Computed values

1. monoclinic SnZrGe2O7 (#5): B3LYP computed smallest direct gap 4.592 eV
2. In3AlSb4 (P-4m2): hybrid DFT (HSE06) computed smallest direct gap 0.749 eV
3. orthorhombic ordered Sn0.125Ge0.125Si0.75 (#25), P = 1 GPa: hybrid DFT (HSE06) computed smallest direct gap 0.836 eV
4. Pb2LaNbO6 (I4/m): MN12-SX computed smallest direct gap 3.114 eV
5. MgLi2SiTe4 (I-42m): DFT (PBEsol) computed smallest direct gap 1.501 eV
6. monoclinic SbS2 (#12): BEEF-vdW computed smallest direct gap 1.575 eV
7. monoclinic ordered Cs0.5Rb0.5TlHgS2 (#3), biaxially strained by +0.5% in the (001) plane: DFT (PBEsol) computed smallest direct gap 1.378 eV
8. rhombohedral ordered Cd0.4Zn0.6S0.4Se0.6 (#160), under biaxial strain of +2% in the (11-20) plane, other dimensions fixed: DFT (LDA) computed smallest direct gap 0.485 eV
9. MgTe (Fm-3m), at 2 GPa: GW (G0W0@r²SCAN) computed smallest direct gap 3.576 eV [experiment: MgTe (F-43m) at ambient pressure: band gap 3.6 eV]
10. monoclinic Ba2HgO2Cl2 (#12), in the Sr2HgO2Cl2 lattice: DSH computed smallest direct gap 6.959 eV
11. monoclinic Mg2Hg4Se5S (#8), biaxially strained by -0.75% in the (100) plane: DFT (LDA) (remark: doubtful: the gap is so narrow that the bands may be crossed or inverted) computed smallest direct gap 0.100 eV
12. tetragonal BSi2As (#122), biaxially strained by -0.5% in the (100) plane: Hartree-Fock computed smallest direct gap 6.029 eV
13. monoclinic K3GeSe3 (#12), biaxially strained by -3.6% in the (010) plane: hybrid DFT (HSE06) computed smallest direct gap 2.951 eV
14. orthorhombic BaScLiSSe2 (#63), biaxially strained by +2% in the (100) plane: r²SCAN+D3(BJ)-ATM computed smallest direct gap 1.909 eV
15. CsK4CuO2Se (P4/mmm), -1.5% uniaxial strain along [001]: HISS computed smallest direct gap 3.162 eV
16. MgCd2ZnSe4 (Amm2): DFT (PBEsol) computed smallest direct gap 0.972 eV
17. tetragonal TiSiC2 (#115), P = 15 GPa: TPSSh computed smallest direct gap 1.191 eV
18. monoclinic ordered ZnS0.25Se0.25Te0.5 (#8), +3% strain along the [010] axis, no transverse cell relaxation: r²SCAN+SOC computed smallest direct gap 0.584 eV
19. monoclinic RbAgO2 (#15): AK13 computed smallest direct gap 1.837 eV
20. tetragonal KAg2PTe4 (#121): CAM-B3LYP+SOC (remark: doubtful) computed smallest direct gap 3.881 eV
21. trigonal YInN2 (#156): PBE0 computed smallest direct gap 2.358 eV
22. trigonal ZrRuCl6 (#157): DD-r²SCANH computed smallest direct gap 3.985 eV
23. CuGaI4 (I-4), on the lattice of CuAlI4: hybrid DFT (HSE06) computed smallest direct gap 2.938 eV
24. tetragonal ordered Mg0.25Hg0.75Te (#121): HSE12 computed smallest direct gap 0.972 eV